Relaxed structures from a DFT study of Cu on Si's site in HfSiO4 (I41/amd)

They can include metastable forms and reference structures, such as a clean host or a free molecule. Learned potentials proposed many of the starting structures, and made any amorphous part.

A periodic cell (CuHf42O168Si41, charge -2, atomic moments summing to 1 μB), relaxed in r2SCAN:
252
Lattice="-13.1625 0 5.9708 -6.5812 -13.1625 0 3.2906 3.2906 14.927" pbc="T T T"
O -4.502 -8.224 0.321
Si -3.289 -4.936 0.747
O -6.424 -12.801 0.924
O -6.76 -10.228 0.916
O -9.844 -12.73 1.84
O -3.292 -6.154 1.825
O -3.287 -3.718 1.824
Cu -6.561 -11.493 2.24
Si -6.581 -4.939 2.233
Hf -3.269 -1.629 2.239
O -5.372 -8.254 2.636
O -1.21 -1.62 2.637
O -7.813 -8.229 2.663
O -5.354 -1.642 2.652
O -11.956 -11.511 3.329
O -7.796 -4.932 3.317
O -5.363 -4.933 3.314
O -7.868 -11.357 3.556
Si -6.582 -8.237 3.721
Hf -9.87 -4.94 3.727
Hf -3.29 -4.936 3.722
Si -6.57 -1.645 3.732
Hf -9.812 -11.504 3.789
O -3.301 -7.006 4.149
O -9.855 -2.867 4.13
O -3.28 -2.868 4.148
O -9.92 -9.422 4.159
O -9.873 -6.996 4.158
O -3.291 -0.438 4.157
O -13.167 -9.437 4.817
O -13.161 -7.009 4.814
O -6.578 -6.999 4.79
O -6.572 -2.864 4.806
O -6.579 -0.431 4.814
O -6.537 -9.406 4.85
O -0.046 -0.469 4.853
Hf -13.161 -11.516 5.22
Hf -6.588 -11.519 5.202
Si -9.884 -8.214 5.234
Hf -13.16 -4.931 5.239
Hf -6.582 -4.94 5.216
Si -9.858 -1.656 5.216
Si -3.291 -1.652 5.229
O -17.633 -11.474 5.6
O -11.083 -4.936 5.637
O -8.653 -4.931 5.638
O -4.506 -4.935 5.633
O -2.073 -4.938 5.634
O -15.227 -11.513 5.657
O -11.117 -11.513 5.675
O -8.678 -11.544 5.753
O -15.238 -8.233 6.302
O -11.096 -8.213 6.321
O -8.664 -8.226 6.311
O -4.495 -8.215 6.326
O -11.067 -1.692 6.29
O -4.511 -1.652 6.307
O -2.088 -1.659 6.324
O -8.64 -1.65 6.293
Si -16.462 -11.517 6.727
Hf -13.17 -8.23 6.723
Hf -6.579 -8.237 6.708
Si -9.869 -4.932 6.718
Si -3.29 -4.936 6.71
Hf -13.147 -1.581 6.665
Hf -6.583 -1.644 6.718
Si -9.915 -11.522 6.766
O -13.168 -10.298 7.142
O -13.165 -6.163 7.137
O -6.586 -6.154 7.12
O -13.157 -3.73 7.122
O -6.582 -3.721 7.125
O -6.582 0.425 7.139
O -6.596 -10.284 7.156
O -0.002 0.412 7.157
O -16.484 -10.306 7.812
O -9.913 -10.297 7.838
O -9.872 -6.151 7.796
O -3.286 -6.15 7.791
O -9.864 -3.722 7.802
O -3.296 -3.722 7.792
O -9.875 0.414 7.785
O -3.344 0.424 7.843
Si -13.175 -11.519 8.219
Si -6.589 -11.517 8.206
Hf -16.472 -8.243 8.21
Hf -9.876 -8.225 8.218
Hf -3.288 -8.224 8.221
Si -13.162 -4.933 8.204
Si -6.586 -4.94 8.2
Hf -9.882 -1.634 8.208
Hf -3.294 -1.645 8.217
O -14.387 -8.229 8.627
O -11.951 -8.224 8.634
O -7.805 -8.22 8.627
O -5.363 -8.222 8.63
O -7.797 -1.655 8.617
O -5.367 -1.65 8.626
O -1.22 -1.652 8.627
O -11.929 -1.641 8.635
O -14.378 -11.523 9.302
O -11.954 -11.515 9.3
O -14.379 -4.941 9.287
O -11.946 -4.945 9.288
O -7.798 -4.94 9.285
O -5.367 -4.941 9.273
O -1.224 1.641 9.294
O 1.216 1.65 9.28
O -18.458 -11.695 9.533
Si -13.172 -8.227 9.706
Si -6.585 -8.225 9.702
Hf -9.873 -4.935 9.698
Hf -3.289 -4.929 9.682
Si -13.161 -1.635 9.692
Si -6.587 -1.648 9.701
Si 0.001 -1.647 9.698
Hf -3.302 1.646 9.721
Hf -16.514 -11.531 9.759
O -16.455 -9.435 10.129
O -9.869 -9.439 10.133
O -9.872 -7.009 10.12
O -3.284 -7.004 10.111
O -9.87 -2.878 10.127
O -3.293 -2.852 10.105
O -9.823 -0.451 10.129
O -3.289 -0.426 10.13
O -13.164 -9.439 10.79
O -6.589 -9.446 10.775
O -13.169 -7.009 10.784
O -6.587 -7.006 10.778
O -13.165 -2.874 10.759
O -6.588 -2.866 10.776
O -6.581 -0.436 10.786
O -0.003 -0.432 10.777
Hf -13.172 -11.519 11.184
Si -16.453 -8.221 11.203
Si -9.869 -8.221 11.206
Si -3.29 -8.221 11.2
Hf -13.161 -4.931 11.187
Hf -6.582 -4.939 11.187
Si -9.862 -1.659 11.202
Si -3.289 -1.646 11.199
Hf -0.004 1.643 11.183
O -15.213 -11.52 11.644
O -11.089 -4.942 11.607
O -8.658 -4.943 11.607
O -4.508 -4.895 11.567
O -2.067 -4.882 11.559
O -4.51 1.645 11.616
O -2.079 1.641 11.613
O 2.069 1.591 11.568
O -17.655 -11.49 11.724
O -4.524 -8.216 12.248
O -15.232 -8.221 12.279
O -11.089 -8.221 12.279
O -8.655 -8.221 12.285
O -8.651 -1.66 12.289
O -11.082 -1.646 12.279
O -4.508 -1.646 12.273
O -2.07 -1.647 12.273
Si -3.283 -4.897 12.639
Hf -13.16 -8.227 12.69
Hf -6.571 -8.232 12.696
Si -9.873 -4.941 12.687
Hf -13.168 -1.636 12.678
Hf -6.579 -1.646 12.688
Hf 0.002 -1.647 12.686
Si -3.292 1.643 12.694
Si -9.836 1.651 12.732
O -13.15 -10.299 13.106
O -6.592 -10.315 13.08
O -13.154 -6.153 13.097
O -6.581 -6.147 13.096
O -13.156 -3.72 13.089
O -6.594 -3.717 13.086
O -6.571 0.425 13.104
O -0.002 0.422 13.097
O -3.262 -6.133 13.651
O -3.292 -3.694 13.73
O -16.399 -10.295 13.809
O -9.872 -10.3 13.771
O -9.876 -6.155 13.768
O -9.875 -3.725 13.765
O -9.83 0.425 13.801
O -3.288 0.427 13.771
Hf -9.866 -8.227 14.19
Hf -3.292 -8.227 14.204
Si -13.156 -4.933 14.17
Si -6.595 -4.928 14.173
Hf -9.87 -1.652 14.188
Hf -3.289 -1.653 14.193
Si -6.568 1.644 14.179
Si -0.001 1.643 14.173
O -5.404 -8.273 14.552
O -14.373 -8.222 14.595
O -11.944 -8.227 14.595
O -7.809 -8.23 14.617
O -11.942 -1.652 14.596
O -7.795 -1.657 14.597
O -5.366 -1.647 14.59
O -1.213 -1.64 14.592
O -14.375 -4.933 15.241
O -7.813 -4.936 15.249
O -5.387 -4.885 15.248
O 1.211 1.641 15.247
O -11.943 -4.933 15.255
O -7.779 1.643 15.262
O -5.352 1.643 15.26
O -1.217 1.653 15.255
Hf -3.306 -4.993 15.615
Si -13.158 -8.227 15.676
Si -6.569 -8.228 15.684
Hf -9.869 -4.941 15.678
Si -6.578 -1.653 15.674
Hf -9.864 1.638 15.675
Hf -3.281 1.647 15.68
O -16.455 -9.443 16.095
O -9.875 -9.442 16.092
O -9.881 -7.01 16.09
O -9.871 -2.871 16.087
O -3.294 -2.851 16.076
O -9.87 -0.447 16.087
O -3.288 -0.419 16.092
O -13.157 -9.447 16.748
O -13.16 -7.004 16.744
O -6.575 -6.996 16.741
O -13.156 -2.862 16.749
O -6.573 -0.432 16.747
O -6.585 -2.862 16.759
Si -9.871 -8.225 17.177
Hf -13.157 -4.934 17.157
Hf -6.571 -4.949 17.169
Si -9.87 -1.658 17.17
Hf -6.572 1.644 17.16
O -8.65 1.602 17.547
O -11.085 -4.931 17.58
O -8.657 -4.931 17.577
O -4.497 1.647 17.58
O -15.22 -8.227 18.221
O -11.098 -8.226 18.247
O -11.09 -1.658 18.244
O -8.652 -1.655 18.244
Si -9.877 1.605 18.616
Hf -13.17 -8.221 18.669
Si -9.868 -4.933 18.661
O -13.152 -6.138 19.051
O -13.16 -3.714 19.069
O -6.58 2.854 19.066
O -9.897 2.843 19.625
O -9.869 0.401 19.705
Si -13.16 -4.934 20.145
O -11.947 -1.651 20.563

A periodic cell (CuHf42O168Si41, atomic moments summing to 2.8 μB), relaxed in r2SCAN:
252
Lattice="-13.1625 0 5.9708 -6.5812 -13.1625 0 3.2906 3.2906 14.927" pbc="T T T"
O -4.504 -8.209 0.327
Si -3.29 -4.936 0.746
O -6.583 -12.794 0.994
O -6.582 -10.237 0.992
O -9.864 -12.732 1.832
O -3.292 -6.152 1.826
O -3.288 -3.72 1.826
Cu -6.58 -11.514 2.238
Si -6.58 -4.914 2.242
Hf -3.287 -1.643 2.239
O -7.796 -8.235 2.646
O -5.367 -8.234 2.646
O -1.214 -1.636 2.646
O -5.363 -1.639 2.653
O -11.972 -11.517 3.321
O -7.796 -4.927 3.319
O -5.364 -4.926 3.319
O -7.858 -11.519 3.484
Si -6.581 -8.234 3.73
Hf -9.871 -4.937 3.73
Hf -3.29 -4.935 3.73
Si -6.579 -1.643 3.733
Hf -9.918 -11.517 3.75
O -9.868 -7.01 4.145
O -3.295 -7.009 4.144
O -9.867 -2.864 4.141
O -3.285 -2.862 4.144
O -9.888 -9.441 4.151
O -3.306 -0.432 4.151
O -13.167 -9.45 4.812
O -6.581 -9.434 4.828
O -13.163 -7.021 4.811
O -6.581 -7.009 4.803
O -6.58 -2.861 4.811
O -6.584 -0.429 4.814
O 0 -0.438 4.829
Hf -13.182 -11.521 5.229
Si -9.875 -8.224 5.228
Hf -13.163 -4.956 5.222
Hf -6.582 -4.936 5.223
Si -9.868 -1.65 5.222
Si -3.293 -1.649 5.227
Hf -6.581 -11.517 5.26
O -17.667 -11.517 5.62
O -15.245 -11.518 5.648
O -11.105 -11.517 5.648
O -11.089 -4.94 5.637
O -8.657 -4.936 5.637
O -4.507 -4.934 5.635
O -2.075 -4.935 5.635
O -8.668 -11.515 5.677
O -15.237 -8.233 6.305
O -11.091 -8.225 6.309
O -8.659 -8.226 6.308
O -4.504 -8.226 6.306
O -11.085 -1.663 6.299
O -8.655 -1.642 6.305
O -4.509 -1.649 6.307
O -2.077 -1.645 6.307
Si -16.47 -11.517 6.721
Si -9.892 -11.515 6.734
Hf -13.163 -8.236 6.72
Hf -6.582 -8.224 6.718
Si -9.873 -4.936 6.717
Si -3.291 -4.934 6.714
Hf -13.162 -1.692 6.7
Hf -6.581 -1.648 6.719
O -13.161 -10.305 7.133
O -6.581 -10.298 7.145
O -13.164 -6.17 7.131
O -6.583 -6.152 7.125
O -13.163 -3.747 7.13
O -6.584 -3.721 7.128
O -6.579 0.426 7.133
O 0.001 0.427 7.145
O -16.467 -10.303 7.804
O -9.888 -10.298 7.811
O -9.874 -6.152 7.797
O -3.29 -6.15 7.793
O -9.874 -3.721 7.797
O -3.291 -3.719 7.794
O -9.886 0.43 7.803
O -3.308 0.429 7.808
Si -13.146 -11.521 8.211
Hf -16.455 -8.228 8.211
Hf -9.873 -8.224 8.215
Hf -3.29 -8.225 8.207
Si -13.163 -4.958 8.213
Si -6.583 -4.937 8.206
Hf -9.873 -1.645 8.211
Hf -3.291 -1.644 8.212
Si 0.003 1.645 8.22
O -14.38 -8.233 8.624
O -11.947 -8.23 8.627
O -7.799 -8.225 8.624
O -5.364 -8.225 8.623
O -11.947 -1.637 8.617
O -7.798 -1.645 8.622
O -5.366 -1.646 8.623
O -1.216 -1.646 8.622
O -14.358 -11.519 9.292
O -11.936 -11.517 9.294
O -14.379 -4.947 9.29
O -11.947 -4.947 9.29
O -7.799 -4.936 9.287
O -5.367 -4.936 9.283
O -1.214 1.645 9.295
O 1.222 1.645 9.293
O -18.468 -11.517 9.456
Hf -16.409 -11.517 9.724
Si -13.164 -8.23 9.705
Si -6.582 -8.226 9.702
Hf -9.872 -4.936 9.701
Hf -3.291 -4.929 9.693
Si -13.162 -1.638 9.701
Si -6.582 -1.644 9.702
Si 0.001 -1.646 9.7
Hf -3.285 1.648 9.71
O -16.439 -9.44 10.122
O -9.87 -9.44 10.122
O -9.872 -7.008 10.118
O -3.292 -7.006 10.108
O -9.876 -2.863 10.115
O -3.29 -2.855 10.112
O -9.855 -0.432 10.122
O -3.288 -0.425 10.118
O -13.16 -9.445 10.786
O -6.582 -9.444 10.78
O -13.164 -7.013 10.783
O -6.583 -7.008 10.78
O -13.162 -2.863 10.774
O -6.584 -2.86 10.781
O -6.578 -0.428 10.783
O 0.001 -0.43 10.78
Si -16.451 -8.223 11.197
Si -9.872 -8.223 11.199
Si -3.295 -8.224 11.183
Hf -13.162 -4.936 11.194
Hf -6.583 -4.935 11.19
Si -9.868 -1.649 11.198
Si -3.289 -1.641 11.194
Hf -6.564 1.645 11.2
Hf 0.004 1.645 11.196
O -17.657 -11.519 11.649
O -15.218 -11.518 11.619
O -11.088 -4.936 11.607
O -8.657 -4.935 11.606
O -4.508 -4.913 11.593
O -2.073 -4.914 11.593
O -4.498 1.649 11.612
O -2.069 1.649 11.611
O 2.077 1.624 11.598
O -15.235 -8.222 12.278
O -11.088 -8.223 12.278
O -8.657 -8.223 12.28
O -4.512 -8.225 12.259
O -11.084 -1.647 12.278
O -8.652 -1.65 12.278
O -4.505 -1.639 12.274
O -2.073 -1.639 12.274
Hf -13.162 -8.225 12.689
Hf -6.585 -8.225 12.687
Si -9.872 -4.936 12.686
Si -3.29 -4.912 12.669
Hf -13.161 -1.648 12.688
Hf -6.58 -1.645 12.687
Hf 0.001 -1.646 12.684
Si -9.849 1.643 12.704
Si -3.283 1.654 12.691
O -13.152 -10.301 13.103
O -6.58 -10.304 13.099
O -13.161 -6.151 13.099
O -6.581 -6.148 13.097
O -13.161 -3.72 13.095
O -6.583 -3.718 13.097
O -6.571 0.429 13.102
O -0.001 0.427 13.098
O -3.292 -6.138 13.725
O -16.432 -10.301 13.778
O -9.868 -10.294 13.77
O -9.872 -6.151 13.767
O -9.87 -3.721 13.767
O -3.289 -3.701 13.757
O -9.848 0.425 13.78
O -3.286 0.438 13.768
Hf -3.296 -8.225 14.144
Hf -9.872 -8.222 14.183
Si -13.161 -4.935 14.177
Si -6.584 -4.933 14.177
Hf -9.869 -1.65 14.183
Hf -3.288 -1.627 14.178
Si -6.573 1.645 14.182
Si -0.001 1.642 14.178
O -14.379 -8.225 14.593
O -11.947 -8.225 14.595
O -7.8 -8.226 14.602
O -5.376 -8.226 14.576
O -11.943 -1.647 14.593
O -7.793 -1.65 14.594
O -5.361 -1.643 14.593
O -1.215 -1.641 14.592
O -14.378 -4.934 15.254
O -11.946 -4.935 15.258
O -7.798 -4.94 15.26
O -5.367 -4.92 15.254
O -7.788 1.643 15.261
O -5.358 1.646 15.261
O 1.215 1.628 15.255
O -1.215 1.652 15.261
Si -13.164 -8.226 15.674
Si -6.575 -8.226 15.676
Hf -9.872 -4.937 15.672
Hf -3.291 -4.889 15.653
Si -6.577 -1.648 15.673
Hf -9.863 1.639 15.674
Hf -3.288 1.656 15.676
O -16.453 -9.445 16.083
O -9.882 -9.438 16.088
O -9.883 -7.009 16.087
O -9.87 -2.867 16.085
O -3.289 -2.835 16.086
O -9.87 -0.438 16.087
O -3.288 -0.412 16.087
O -13.165 -9.444 16.751
O -13.166 -7.008 16.751
O -6.572 -7.012 16.759
O -13.161 -2.861 16.751
O -6.577 -2.863 16.754
O -6.578 -0.431 16.752
Si -9.894 -8.224 17.166
Hf -13.161 -4.935 17.161
Hf -6.579 -4.938 17.166
Si -9.87 -1.653 17.166
Hf -6.575 1.644 17.163
O -11.088 -4.939 17.578
O -8.655 -4.942 17.578
O -8.651 1.623 17.568
O -4.504 1.648 17.58
O -15.24 -8.225 18.23
O -11.105 -8.226 18.249
O -11.087 -1.655 18.245
O -8.654 -1.656 18.245
Si -9.868 1.622 18.644
Hf -13.171 -8.227 18.658
Si -9.872 -4.945 18.657
O -13.165 -6.149 19.068
O -13.159 -3.718 19.067
O -6.583 2.858 19.069
O -9.869 0.41 19.73
O -9.87 2.849 19.699
Si -13.16 -4.933 20.148
O -11.945 -1.65 20.563

A periodic cell (CuHf42O168Si41, charge -3), relaxed in r2SCAN:
252
Lattice="-13.1625 0 5.9708 -6.5812 -13.1625 0 3.2906 3.2906 14.927" pbc="T T T"
O -4.491 -8.215 0.329
Si -3.289 -4.941 0.747
O -6.797 -12.874 0.869
O -6.607 -10.239 0.961
O -9.861 -12.751 1.808
O -3.285 -6.155 1.827
O -3.299 -3.726 1.827
Cu -6.25 -11.838 2.24
Si -6.58 -4.94 2.232
Hf -3.266 -1.632 2.233
O -5.357 -1.646 2.649
O -7.807 -8.216 2.656
O -5.349 -8.234 2.673
O -1.229 -1.675 2.653
O -11.967 -11.521 3.333
O -7.797 -4.929 3.317
O -5.366 -4.929 3.318
O -7.864 -11.496 3.514
Si -6.585 -8.226 3.722
Hf -9.869 -4.944 3.726
Hf -3.294 -4.933 3.721
Si -6.568 -1.647 3.731
Hf -9.761 -11.517 3.781
O -9.862 -2.873 4.136
O -9.891 -9.422 4.16
O -9.873 -6.997 4.16
O -3.29 -6.987 4.165
O -3.295 -2.877 4.157
O -3.303 -0.447 4.151
O -13.168 -9.442 4.816
O -13.156 -7.014 4.811
O -6.577 -6.983 4.79
O -6.57 -2.864 4.809
O 0.026 -0.455 4.83
O -6.581 -0.437 4.817
O -6.627 -9.371 4.871
Hf -6.595 -11.487 5.131
Hf -13.157 -11.519 5.214
Si -9.88 -8.216 5.236
Hf -13.161 -4.945 5.237
Hf -6.58 -4.938 5.218
Si -9.86 -1.653 5.214
Si -3.295 -1.653 5.226
O -17.638 -11.54 5.618
O -11.083 -4.939 5.636
O -8.653 -4.932 5.639
O -4.509 -4.934 5.641
O -2.07 -4.932 5.642
O -15.231 -11.522 5.655
O -11.126 -11.517 5.687
O -8.677 -11.507 5.758
O -15.225 -8.218 6.293
O -11.097 -8.22 6.317
O -8.674 -8.204 6.328
O -4.493 -8.223 6.319
O -11.071 -1.656 6.287
O -8.643 -1.653 6.292
O -4.509 -1.651 6.313
O -2.082 -1.65 6.312
Hf -13.172 -1.611 6.631
Si -16.461 -11.518 6.741
Hf -13.17 -8.237 6.724
Hf -6.586 -8.235 6.709
Si -9.87 -4.931 6.718
Si -3.29 -4.934 6.714
Hf -6.585 -1.641 6.719
Si -9.916 -11.512 6.763
O -13.163 -10.298 7.144
O -13.159 -6.175 7.14
O -6.587 -6.15 7.124
O -13.167 -3.756 7.11
O -6.584 -3.716 7.129
O -6.583 0.422 7.145
O -6.587 -10.275 7.156
O -0.014 0.404 7.156
O -16.42 -10.284 7.795
O -9.915 -10.292 7.843
O -9.877 -6.145 7.801
O -3.289 -6.148 7.797
O -9.865 -3.718 7.799
O -3.294 -3.719 7.794
O -9.844 0.418 7.808
O -3.332 0.428 7.84
Si -13.162 -11.518 8.219
Si -6.584 -11.518 8.19
Hf -16.467 -8.247 8.218
Hf -9.875 -8.222 8.22
Hf -3.287 -8.228 8.231
Si -13.164 -4.944 8.204
Si -6.587 -4.936 8.201
Hf -9.887 -1.626 8.208
Hf -3.291 -1.639 8.215
O -14.375 -8.216 8.623
O -11.944 -8.224 8.64
O -7.804 -8.217 8.633
O -5.359 -8.22 8.633
O -11.932 -1.675 8.61
O -7.798 -1.652 8.623
O -1.222 -1.656 8.624
O -5.365 -1.649 8.629
O -14.35 -11.512 9.316
O -11.937 -11.515 9.297
O -14.378 -4.942 9.29
O -11.947 -4.942 9.288
O -7.8 -4.936 9.286
O -5.368 -4.938 9.273
O -1.216 1.645 9.289
O 1.221 1.642 9.271
O -18.392 -11.261 9.582
Si -13.167 -8.219 9.709
Si -6.581 -8.226 9.703
Hf -9.875 -4.928 9.698
Hf -3.29 -4.931 9.688
Si 0.001 -1.652 9.693
Si -13.158 -1.628 9.674
Si -6.586 -1.646 9.702
Hf -3.292 1.649 9.717
Hf -16.494 -11.502 9.786
O -16.374 -9.412 10.143
O -9.864 -9.437 10.136
O -9.871 -7.003 10.123
O -3.287 -7.007 10.116
O -9.868 -2.873 10.128
O -3.292 -2.851 10.104
O -9.867 -0.442 10.13
O -3.285 -0.425 10.129
O -13.158 -9.431 10.795
O -6.585 -9.449 10.773
O -13.166 -7.002 10.787
O -6.587 -7.005 10.774
O -13.158 -2.861 10.761
O -6.588 -2.864 10.778
O -6.576 -0.434 10.786
O -0.001 -0.436 10.77
Hf -13.161 -11.514 11.182
Si -16.436 -8.204 11.212
Si -9.867 -8.217 11.206
Si -3.286 -8.223 11.215
Hf -13.164 -4.918 11.189
Hf -6.584 -4.937 11.188
Si -9.867 -1.653 11.203
Si -3.289 -1.646 11.198
Hf 0.003 1.641 11.173
O -11.09 -4.938 11.607
O -8.661 -4.938 11.605
O -4.512 -4.888 11.561
O -2.071 -4.89 11.561
O -4.502 1.645 11.612
O -2.073 1.643 11.61
O -15.195 -11.516 11.662
O -17.648 -11.559 11.756
O -4.53 -8.22 12.247
O -15.226 -8.2 12.301
O -11.087 -8.217 12.279
O -8.654 -8.22 12.284
O -11.072 -1.657 12.294
O -8.647 -1.65 12.281
O -4.51 -1.645 12.268
O -2.068 -1.648 12.268
Si -3.291 -4.896 12.641
Hf -13.156 -8.219 12.697
Hf -6.567 -8.226 12.697
Si -9.874 -4.941 12.687
Hf 0 -1.652 12.68
Hf -13.159 -1.621 12.668
Hf -6.575 -1.644 12.688
Si -9.825 1.635 12.744
Si -3.287 1.639 12.693
O -13.138 -10.294 13.107
O -6.582 -10.316 13.086
O -13.151 -6.147 13.1
O -6.598 -6.137 13.08
O -13.155 -3.713 13.091
O -6.588 -3.714 13.092
O -6.562 0.426 13.104
O -0.016 0.416 13.076
O -3.296 -6.134 13.645
O -3.289 -3.687 13.719
O -16.396 -10.299 13.812
O -9.873 -10.302 13.765
O -9.878 -6.157 13.766
O -9.87 -3.728 13.767
O -9.798 0.416 13.821
O -3.288 0.421 13.767
Hf -9.866 -8.231 14.191
Si -13.154 -4.926 14.172
Si -6.592 -4.932 14.173
Hf -9.868 -1.657 14.192
Hf -3.287 -1.666 14.2
Si -6.56 1.646 14.176
Si -0.014 1.627 14.163
Hf -3.312 -8.219 14.27
O -5.43 -8.193 14.538
O -14.372 -8.22 14.603
O -11.945 -8.223 14.597
O -7.821 -8.232 14.617
O -11.939 -1.654 14.596
O -7.793 -1.661 14.597
O -5.366 -1.647 14.589
O -1.209 -1.641 14.587
O -14.375 -4.932 15.242
O -7.813 -4.939 15.247
O -5.385 -4.918 15.248
O -1.231 1.644 15.24
O 1.192 1.569 15.235
O -11.942 -4.93 15.257
O -7.771 1.647 15.256
O -5.348 1.642 15.259
Hf -3.292 -5.054 15.628
Si -13.157 -8.226 15.682
Si -6.578 -8.226 15.686
Hf -9.866 -4.948 15.678
Si -6.576 -1.659 15.674
Hf -9.858 1.633 15.673
Hf -3.28 1.643 15.679
O -16.448 -9.445 16.103
O -9.885 -9.445 16.089
O -9.885 -7.015 16.09
O -9.87 -2.88 16.087
O -3.287 -2.844 16.073
O -9.873 -0.457 16.09
O -3.289 -0.416 16.094
O -13.157 -9.451 16.746
O -13.156 -7.001 16.746
O -6.592 -7.002 16.75
O -13.159 -2.866 16.745
O -6.57 -0.437 16.746
O -6.582 -2.869 16.756
Si -9.875 -8.231 17.18
Hf -6.561 -4.96 17.169
Hf -13.16 -4.939 17.162
Si -9.87 -1.668 17.171
Hf -6.567 1.641 17.154
O -11.088 1.584 17.532
O -8.642 1.571 17.526
O -11.084 -4.937 17.581
O -8.654 -4.937 17.577
O -4.497 1.641 17.582
O -15.21 -8.215 18.221
O -11.108 -8.23 18.244
O -11.092 -1.671 18.241
O -8.65 -1.667 18.242
Si -9.861 1.593 18.602
Hf -13.177 -8.231 18.681
Si -9.866 -4.94 18.66
O -13.16 -6.144 19.063
O -13.162 -3.72 19.063
O -6.57 2.843 19.051
O -9.839 2.835 19.589
O -9.871 0.382 19.685
Si -13.157 -4.934 20.15
O -11.949 -1.659 20.559

A periodic cell (CuHf16O64Si15, charge +1), relaxed in r2SCAN with forces of up to 0.16 eV/Å left:
96
Lattice="6.5812 -6.5812 5.9708 6.5812 6.5812 5.9708 -6.5812 -6.5812 5.9708" pbc="T T T"
O -1.207 -1.644 2.628
O 1.189 -1.604 2.608
Si 0 -1.634 3.73
Hf 3.358 1.601 3.818
O 3.279 -2.884 4.124
O 3.285 -0.463 4.146
O 0.008 -2.878 4.779
O 0.014 -0.468 4.852
Hf 0.017 -4.933 5.212
Si 3.265 -1.677 5.216
O 4.523 -5.018 5.582
O -2.098 -4.929 5.645
O 2.096 -4.93 5.634
O -4.571 -5.028 5.663
O 4.566 1.616 5.666
O 2.122 1.6 5.77
O 2.069 -1.684 6.324
O 4.493 -1.636 6.267
Hf 6.545 -1.599 6.597
Si -3.324 -4.98 6.715
Si 3.335 -4.959 6.699
O 6.502 -3.622 6.74
Hf 0 -1.643 6.727
Hf 6.571 4.777 6.744
Si 3.367 1.622 6.773
O 0.003 -6.132 7.075
O 0.005 -3.702 7.119
O 6.625 0.412 7.133
O 6.584 2.82 7.126
O -3.292 -6.174 7.807
O 3.29 -6.168 7.786
O -3.445 -3.75 7.788
O 3.359 -3.746 7.788
O 3.367 0.409 7.845
O 3.376 2.853 7.827
Hf -3.288 -8.238 8.191
Hf 3.28 -8.236 8.202
O 6.027 -5.539 8.213
Si 0.009 -4.929 8.173
Cu 7.292 -4.238 8.15
Hf 3.289 -1.663 8.21
Si 6.594 1.604 8.222
O -1.227 -8.139 8.541
O 1.219 -8.142 8.546
O 7.767 -1.917 8.589
O 5.359 -1.641 8.575
O -1.215 -1.589 8.662
O 1.21 -1.587 8.668
O -1.191 -4.921 9.262
O 1.22 -4.939 9.258
O 5.384 1.623 9.301
O 7.812 1.641 9.284
O 5.371 -5.157 9.39
Si -0.006 -8.13 9.594
O 7.954 -4.923 9.601
Hf 3.254 -4.96 9.684
Si 6.548 -1.699 9.672
Hf 3.314 1.621 9.716
Hf 9.865 1.625 9.681
Si -0.002 -1.577 9.757
O 3.26 -9.465 10.123
O 3.288 -7.034 10.105
O 3.276 -2.88 10.095
O 9.961 -2.883 10.113
O 9.816 -0.46 10.084
O 3.284 -0.444 10.124
O -0.018 -9.384 10.585
O -0.008 -6.964 10.727
O 6.627 -0.453 10.72
O 6.488 -2.896 10.763
O -0.002 -2.847 10.789
O -0.009 -0.399 10.93
Hf -0.022 -11.387 11.034
Si 3.282 -8.242 11.194
Hf 6.647 -4.975 11.224
Hf 0.032 -4.93 11.163
Si 3.271 -1.67 11.184
Si 9.884 -1.667 11.181
O 2.075 -4.938 11.592
O 4.513 -4.945 11.572
O 8.662 -1.701 12.245
O 4.496 -8.272 12.29
O 2.058 -8.203 12.257
O 2.051 -1.672 12.271
O 4.489 -1.655 12.251
O 11.099 -1.629 12.274
Hf 6.573 -1.639 12.624
Si 3.306 -4.949 12.663
O 6.584 -6.155 13.099
O 6.596 -3.697 13.089
O 3.283 -6.17 13.747
O 3.294 -3.733 13.745
Si 6.599 -4.92 14.139
Hf 3.304 -8.236 14.173
O 5.368 -4.934 15.202
O 7.815 -4.928 15.219
